{"compound": "cubic LaAlO3", "space_group": "Pm-3m", "system": "-3% uniaxial strain along [001]", "method": "PBEsol+D4", "calculated bandgap [eV]": 3.1, "lab value": "unstrained LaAlO3 (perovskite, R-3c): band gap = 5.6 eV"}
{"compound": "CsCl-type RuAl", "system": "uniaxial strain ε = -2.4% along [110]", "method": "PBE", "calculated bandgap [eV]": 0.0, "lab value": "unstrained RuAl (Pm-3m): band gap = 0 eV (metallic, no gap)"}
{"compound": "tetragonal ordered W0.75Mo0.25O3", "space_group": "P4/mmm", "method": "HSE06@PBE", "calculated bandgap [eV]": 1.8}
{"compound": "rhombohedral ordered Ge0.75Si0.25", "space_group": "R3m", "method": "r²SCAN", "calculated bandgap [eV]": 0.6}
{"compound": "monoclinic Ta3VO10", "space_group": "Pm", "system": "(001) in-plane biaxial strain of +1.6%", "method": "optB88-vdW", "calculated bandgap [eV]": 1.4}
{"compound": "orthorhombic ordered Ba0.5Sr0.5RuO3", "space_group": "Amm2", "system": "uniaxial strain ε = +1.5% along [100]", "method": "PBE", "calculated bandgap [eV]": 0.0}
{"compound": "ScInAl2N4", "space_group": "P3m1", "system": "at 1.5 GPa", "method": "WC", "calculated bandgap [eV]": 1.6}
{"compound": "TiVC2", "space_group": "R-3m", "method": "WC", "calculated bandgap [eV]": 0.0}